compound & space group & system & theory & V/N [Å^3/atom] & experiment \\
\hline
rhombohedral Al₄C₃ & - & -1.5% biaxial strain parallel to (0001) & PBE & 11.4 & unstrained Al4C3 (R-3m): volume = 11.42 Å³/atom (diffraction) \\
NaAgTe & Pnma & at 8 GPa & PBEsol+D3(BJ) & 20.3 & - \\
trigonal In₃NPAs & P3m1, no. 156 & - & PBEsol & 22.8 & - \\
orthorhombic Ti₂TaHfSi₄ & Pmm2, no. 25 & - & PBE & 15.8 & - \\
trigonal TaSiC₂ & P3m1, no. 156 & +1% biaxial strain parallel to (0001) & PET-OMAD-S (machine-learned potential) & 12.4 & - \\
cubic Cd₃P₂ & Ia3̄, no. 206 & - & PBE & 24.2 & Cd3P2 (Pn-3m): volume = 22.25 Å³/atom (diffraction) \\
cubic CsPbCl3 & Pm-3m & -1.6% biaxial strain in the (111) plane & PBEsol & 35.0 & unstrained CsPbCl3 (Pm-3m): volume = 35.22 Å³/atom (diffraction) \\
tetragonal RuMoWO₉ & P4mm, no. 99 & -1% biaxial strain parallel to (110) & PET-OMat-S (machine-learned potential) & 13.7 & - \\